Q: What does PBE0 give for cubic magnesium germanide (with the lattice vectors of Mg₂Si)?
A: The calculated band gap is 1.17 eV.
Experiment gives unstrained Mg2Ge (antifluorite, Fm-3m) a band gap of 0.54 eV (298 K, indirect).

Task: estimate the MACE-MPA-0 (machine-learned potential) result for monoclinic Si₄CSn₃ in Pm, no. 6 (uniaxial ε_[100] = +2.4%, ε⊥ = 0).
Answer: energy relative to the unstrained cell 3.991 meV/atom and uniaxial stress, positive in tension 2.334 GPa

Q: What does LDA give for rutile hafnium oxide (remark: doubtful)?
A: The bulk modulus is 243 GPa.
In experiments on HfO2 (PbCl2 type, Pnma), the bulk modulus is 340 GPa.

Task: estimate the PET-OMat-S (machine-learned potential) result for cubic calcium titanate (+2% equibiaxial strain in (001)).
Answer: volume 12.1 Å³ per atom
Measurements on unstrained CaTiO3 (Pnma) find a volume of 11.18 Å³/atom (diffraction).

Q: What does revPBE give for hexagonal-diamond germanium (+0.5% uniaxial deformation along [112̄0])?
A: The lowest optical phonon at the zone centre (negative if imaginary) is 52.14 cm⁻¹.

Task: estimate the PET-OMat-S (machine-learned potential) result for orthorhombic CaCo₂CO in Fmmm, no. 69 (remark: doubtful: it relaxed to a cell whose proportions differ from the given one's by over 8%).
Answer: lowest optical phonon at the zone centre (negative if imaginary) -154.8 cm⁻¹

Task: estimate the PBE0 result for trigonal ScYN₂ in P3m1, no. 156.
Answer: calculated smallest direct gap 2.407 eV

Q: What does PBE give for orthorhombic HgSTe₄ in Pmmn, no. 59 (remark: doubtful)?
A: The density of states within about 0.4 eV of the Fermi level is 0.593 states/eV per atom.

Q: What does LDA give for hexagonal VHI in P6₃/mmc, no. 194 (under 8 GPa)?
A: The magnetic moment is 1.00 μB per atom.

Q: What does PBE give for orthorhombic SnPb₃Se₄ in Cmmm, no. 65?
A: The calculated band gap is 0.00 eV.

Q: What does PBE give for L12 MnZn3 in Pm-3m (spins alternating (001) planes)?
A: The volume is 13.8 Å³ per atom.
Experimentally, MnZn3 (Pm-3m) has a volume of 14.38 Å³/atom (diffraction).

Task: estimate the PBEsol result for B2 CaPd.
Answer: density 5.809 g/cm³, mean distance to the nearest neighbour 3.007 Å, lattice constant a 3.473 Å and mean distance from the Pd site to its 8 nearest neighbours 3.007 Å
In the lab, it shows a = 3.518 Å (cP2).

Task: estimate the PET-MAD-S 1.6 (machine-learned potential) result for orthorhombic GaAl₁₁ in Amm2, no. 38.
Answer: shear modulus (Hill average) 27.14 GPa and Young's modulus (Hill average) 73.36 GPa

Q: What does HSE06@PBE give for hexagonal tungsten disulfide in P6₃/mmc, no. 194?
A: The calculated band gap is 1.33 eV.
When WS2 (P63/mmc) is measured, the band gap is 1.49 eV (scanning tunnelling spectroscopy).

Task: estimate the LDA result for Ba3SrTa2O9 in P-3m1.
Answer: volume 15.0 Å³ per atom
When Ba3SrTa2O9 (P63/mmc) is measured, the volume is 16.34 Å³/atom (diffraction).

Task: estimate the PW91 result for orthorhombic CoPd in Cmmm, no. 65.
Answer: magnetic moment 1.08 μB per atom
Experimentally, CoPd (alloy, Fm-3m) has a saturation moment per atom of 1.165 μB (magnetic induction).

Q: What does PBE give for tetragonal YInN₂ in P4/nmm, no. 129 (remark: doubtful)?
A: The mean electronic relative permittivity is 10.02.

Task: estimate the mBJ result for rhombohedral PbBi₂SnO₆ in R32, no. 155 (under 6 GPa).
Answer: electron effective mass 1.08 electron masses

Q: What does RPBE+D3 give for orthorhombic GaB₅N₄P₂ in Amm2, no. 38 (under 1.5 GPa) (remark: doubtful: the gap is so narrow that the bands may be crossed or inverted)?
A: The calculated smallest direct gap is 0.551 eV.

Task: estimate the PBEsol result for orthorhombic CdHg₂Te₃ in Imm2, no. 44 (-1% equibiaxial strain in (010)).
Answer: calculated band gap 0.00 eV

Task: estimate the PBEsol result for monoclinic Ga₂AlP₃ in Cm, no. 8.
Answer: mean distance from the P site to its 4 nearest neighbours 2.360 Å

Q: What does PBE give for a free-standing 2D crystal of PbFI (both in-plane lattice constants changed by -0.75%)?
A: The electron affinity is 4.21 eV.

Q: What does revPBE+D3 give for rhombohedral silver bismuth sulfide in R3̄m, no. 166?
A: The formation energy is -0.35 eV per atom.
When AgBiS2 (phase not stated) is measured, the formation enthalpy is -118.6 kJ/mol (298 K, EMF).

Task: estimate the WC result for cubic lanthanum aluminate in Pm3̄m, no. 221 (uniaxial ε_[110] = +3%, ε⊥ = 0).
Answer: electron effective mass 0.56 electron masses

Task: estimate the HSEsol result for a free-standing 2D crystal of In₂Sb₄Te₉.
Answer: calculated band gap 0.38 eV

Q: What does PBE give for monoclinic Ga₂B₃N₃As₂ in Cm, no. 8?
A: The volume is 11.3 Å³ per atom.

Q: What does PBEsol give for eta2-AlCu?
A: The formation energy is -0.23 eV per atom.
In experiments on AlCu (C2/m), the formation enthalpy is -39.9 kJ/mol (η2).

Task: estimate the PBE0@PBE result for monoclinic ordered Hf₀.₅Zr₀.₅O₂ in P2₁, no. 4.
Answer: calculated smallest direct gap 6.489 eV

Task: estimate the PBEsol result for orthorhombic lanthanum tantalate (+1.2% equibiaxial strain in (001)).
Answer: volume 13.7 Å³ per atom
Experimentally, unstrained LaTaO4 (Cmc21) has a volume of 13.61 Å³/atom (diffraction).

Task: estimate the r²SCAN result for TiMo3 in R-3m.
Answer: density of states within about 0.2 eV of the Fermi level 0.755 states/eV per atom and mean Fermi velocity 5.576 10⁵ m/s

Task: estimate the MEAM (force field) result for MnFe in P4/mmm (-3% biaxial strain in the (100) plane).
Answer: lowest optical phonon at the zone centre (negative if imaginary) 140.9 cm⁻¹

Q: What does LDA give for monoclinic ordered NbSe₀.₂₅Te₁.₇₅ in Pm, no. 6 (remark: doubtful)?
A: The density of states within about 0.4 eV of the Fermi level is 0.764 states/eV per atom.